formula; symmetry; system; method; work function [eV]; experimental value
LaRhGe3; #107; (100) facet; r2SCAN meta-GGA; 3.96; -
WRh3; #194; (0001) facet; r2SCAN meta-GGA; 5.28; -
Y3Pt4Ga7; #12; (112) facet; r2SCAN+rVV10; 4.15; -
Pr2MgSi2; P4/mbm; (210) surface; r2SCAN meta-GGA; 3.78; -
MnGe2Se4; #166; (0001) facet; r2SCAN meta-GGA; 5.18; -
ScCu3; #139; (112) facet; r2SCAN meta-GGA; 3.89; -
Fe8Ni; #12; (30-2) facet; r2SCAN meta-GGA; 4.12; -
TaRhGe; #62; (012) facet; r2SCAN meta-GGA; 4.44; -
TiV2Mo; Immm; (112) surface; r2SCAN+rVV10; 4.66; -
diniobium carbide; #164; (01-13) facet; r2SCAN meta-GGA; 3.84; -
ScVGe; I4/mmm; (001) surface; r2SCAN+rVV10; 3.15; -
RuIr2Si2; #164; (10-12) facet; r2SCAN meta-GGA; 5.00; -
GdO; Fm-3m; (331) surface; r2SCAN meta-GGA; 3.25; -
YTh3N; #221; (110) facet; r2SCAN meta-GGA; 3.00; -
BaAu3In3; #59; (100) facet; r2SCAN meta-GGA; 3.75; -
Nb5Sb4; #87; (110) facet; r2SCAN meta-GGA; 4.18; -
Pt5PbSi; #123; (113) facet; r2SCAN meta-GGA; 4.85; -
CrFe4; #69; (102) facet; r2SCAN meta-GGA; 3.90; -
Ti2TlC; P63/mmc; (10-10) surface; r2SCAN meta-GGA; 3.99; -
scandium digermanide; #63; (131) facet; r2SCAN+rVV10; 4.11; -
Th2In; #140; (001) facet; r2SCAN+rVV10; 3.93; -
ThGa2; I41/amd; (112) surface; r2SCAN meta-GGA; 3.96; -
Nd2Bi; #139; (114) facet; r2SCAN+rVV10; 3.18; -
La2Cu2Sn; #127; (201) facet; r2SCAN meta-GGA; 3.26; -
Co2Be; I4/mmm; (101) surface; r2SCAN meta-GGA; 4.61; -
ZrNiGe; #62; (101) facet, NM calculation; r2SCAN meta-GGA; 3.51; -
Sc5Ni4Si6; Immm; (123) surface, no spin; GGA-PBEsol; 4.12; -
HfCuGeAs; #129; (110) facet; r2SCAN meta-GGA; 4.27; -
ditungsten boride; #140; (103) facet; GGA-PBEsol; 4.74; -
SrPtZn; #63; (001) facet; r2SCAN meta-GGA; 3.08; -
cubic trivanadium silicide; -; (111) facet; r2SCAN meta-GGA; 3.94; V3Si (A15 (beta-tungsten structure), Pm-3n): work function 4.4 eV ((001) face, previous measurement quoted)
Au2TiAl; #225; (111) facet; GGA-PBEsol; 4.63; -